Computed values

[r2SCAN+rVV10] Ni2Se (#63), uniaxial [001] strain of +2%: a = 3.519 Å, b = 14.33 Å, cell length c = 3.653 Å, mass per unit volume = 7.082 g/cc, avg. NN distance rNN = 2.287 Å, shortest Ni–neighbor distance in the first coordination shell = 2.274 Å
[r²SCAN] Co2Ga3 (#164): a = 3.988 Å, cell length c = 4.843 Å, mass per unit volume = 8.139 g/cc, avg. NN distance rNN = 2.407 Å, shortest Ga–neighbor distance in the first coordination shell = 2.399 Å, longest Ga bond length in the first coordination shell = 2.893 Å
[r²SCAN] Mg2ScMoO6 (#12): a = 9.224 Å, b = 5.569 Å, cell length c = 5.160 Å, mass per unit volume = 4.292 g/cc, avg. NN distance rNN = 1.986 Å, β (conventional cell) = 123.5 degrees
[HSE] InB3N4 (#38), +0.75% isotropic strain within the (010) plane: a = 2.660 Å, b = 7.024 Å, cell length c = 8.378 Å, mass per unit volume = 4.313 g/cc, avg. NN distance rNN = 1.533 Å, shortest N–neighbor distance in the first coordination shell = 1.330 Å
[GGA-PBEsol] PdGeF6 (#166) (remark: doubtful): a = 8.493 Å, mean bond length between the Ge site and its 12 nearest neighbours = 2.800 Å
[r²SCAN] NiAs-type vanadium monosulfide, at 7.5 GPa: a = 3.124 Å, cell length c = 6.019 Å, mass per unit volume = 5.418 g/cc, avg. NN distance rNN = 2.349 Å, shortest S–neighbor distance in the first coordination shell = 2.349 Å, longest S bond length in the first coordination shell = 2.349 Å; vs experiment: VS (hexagonal, P63/mmc) at ambient pressure: a = 3.367, c = 5.825 Å, density 4.89 g/cm³ (theoretical density)
[r²SCAN] Sn8S4SeTe3 (C2/m), -1% uniaxial strain along [001]: a = 14.14 Å, b = 4.292 Å, cell length c = 14.71 Å, mass per unit volume = 5.809 g/cc, avg. NN distance rNN = 2.929 Å, shortest S–neighbor distance in the first coordination shell = 2.855 Å
[r²SCAN] Hf7AlC2N2 (#25), +3% isotropic strain within the (001) plane: a = 3.365 Å, b = 7.812 Å, cell length c = 7.243 Å, mass per unit volume = 11.59 g/cc, avg. NN distance rNN = 2.195 Å, shortest Al–neighbor distance in the first coordination shell = 1.990 Å
[r²SCAN] V2CrIr9 (#123): a = 3.810 Å, cell length c = 11.43 Å, mass per unit volume = 18.86 g/cc, avg. NN distance rNN = 2.680 Å
[HSE] CuAg3Cd2Ge2S2Te6 (P1), at 2 GPa: a = 7.389 Å, b = 7.437 Å, cell length c = 8.518 Å, mass per unit volume = 5.931 g/cc, avg. NN distance rNN = 2.466 Å, shortest Cd–neighbor distance in the first coordination shell = 2.605 Å
[HSE06+D3] CO2 (Pa-3): a = 5.663 Å, mass per unit volume = 1.609 g/cc, avg. NN distance rNN = 1.162 Å, shortest O–neighbor distance in the first coordination shell = 1.162 Å, longest O bond length in the first coordination shell = 1.162 Å; vs experiment: a = 5.63 Å (C2 type), density 1.53 g/cm³ (solid, solid)
[r²SCAN] ordered Cd0.6Hg0.4S0.2Se0.8 (#160), uniaxial [0001] strain of +2%: a = 4.294 Å, cell length c = 53.94 Å, mass per unit volume = 6.284 g/cc, avg. NN distance rNN = 2.639 Å, shortest Se–neighbor distance in the first coordination shell = 2.655 Å, longest Se bond length in the first coordination shell = 2.687 Å
[r²SCAN] Ta2CrPd9 (#123): a = 3.935 Å, cell length c = 11.79 Å, mass per unit volume = 12.47 g/cc, avg. NN distance rNN = 2.715 Å
[r²SCAN] NiAg2CuO4 (P2/m), -1% biaxial strain in the (001) plane: a = 5.010 Å, b = 2.932 Å, cell length c = 6.437 Å, mass per unit volume = 7.369 g/cc, avg. NN distance rNN = 1.961 Å, shortest Ag–neighbor distance in the first coordination shell = 2.072 Å
[GGA-PBEsol] β-brass (CuZn) (Pm-3m), +0.75% biaxial strain in the (111) plane: a = 2.923 Å, mass per unit volume = 8.572 g/cc, avg. NN distance rNN = 2.511 Å, shortest Cu–neighbor distance in the first coordination shell = 2.511 Å, longest Cu bond length in the first coordination shell = 2.538 Å, strain along the (111) plane normal = -0.488 %; vs experiment: unstrained CuZn (zhanghengite, Pm-3m): density 8.32 g/cm³ (calculated from X-ray cell); unstrained CuZn (β-brass, CsCl type, Pm-3m): a = 2.94 Å (298 K)
[HSE06+D3] BiNS2F6 (#65): a = 7.651 Å, b = 7.772 Å, cell length c = 6.222 Å, mass per unit volume = 3.600 g/cc, avg. NN distance rNN = 1.839 Å, shortest F–neighbor distance in the first coordination shell = 1.989 Å
[r2SCAN+rVV10] FeS6F2 (#2), magnetic ordering: ferromagnetic: a = 3.650 Å, b = 6.685 Å, cell length c = 6.976 Å, mass per unit volume = 2.881 g/cc, avg. NN distance rNN = 1.998 Å
[r²SCAN] V2Cr2C3 (#12): a = 9.637 Å, b = 2.896 Å, cell length c = 5.026 Å, mass per unit volume = 5.902 g/cc, avg. NN distance rNN = 1.966 Å, β (conventional cell) = 104.0 degrees
[GGA-PBEsol] Pd3Co2 (#65), parallel spin configuration: a = 3.981 Å, b = 12.42 Å, cell length c = 2.657 Å, mass per unit volume = 11.05 g/cc, avg. NN distance rNN = 2.472 Å
[HSE] Ag2CdSiS2Se2 (#5): a = 13.12 Å, b = 5.690 Å, cell length c = 5.694 Å, mass per unit volume = 4.988 g/cc, avg. NN distance rNN = 2.333 Å, β (conventional cell) = 115.0 degrees
[r²SCAN] KHg4Bi3 (P4/mmm), -3% biaxial strain in the (001) plane: a = 5.567 Å, cell length c = 8.357 Å, mass per unit volume = 9.414 g/cc, avg. NN distance rNN = 3.126 Å, shortest Hg–neighbor distance in the first coordination shell = 2.999 Å, longest Hg bond length in the first coordination shell = 3.185 Å
[r2SCAN+rVV10] molybdenum(VI) oxide-II, uniaxial [100] strain of +3%: a = 4.020 Å, b = 3.674 Å, cell length c = 6.960 Å, mass per unit volume = 4.790 g/cc, avg. NN distance rNN = 1.758 Å, shortest Mo–neighbor distance in the first coordination shell = 1.676 Å; vs experiment: MoO3 (P21/m): a = 3.954, b = 3.687, c = 7.095 Å (on the paper's own axes); unstrained MoO3 (molybdite, orthorhombic, Pnma): density 4.692 g/cm³ (294 K)
[r²SCAN] InB6N4As3 (Imm2), -2.4% biaxial strain in the (010) plane: a = 2.971 Å, b = 3.087 Å, cell length c = 30.29 Å, mass per unit volume = 5.505 g/cc, avg. NN distance rNN = 1.797 Å, shortest In–neighbor distance in the first coordination shell = 2.104 Å
[r²SCAN] Zr2NbSi2 (P4/mbm), -1.2% uniaxial strain along [110]: a = 6.848 Å, cell length c = 3.762 Å, mass per unit volume = 6.241 g/cc, avg. NN distance rNN = 2.584 Å, shortest Zr–neighbor distance in the first coordination shell = 2.690 Å, longest Zr bond length in the first coordination shell = 2.814 Å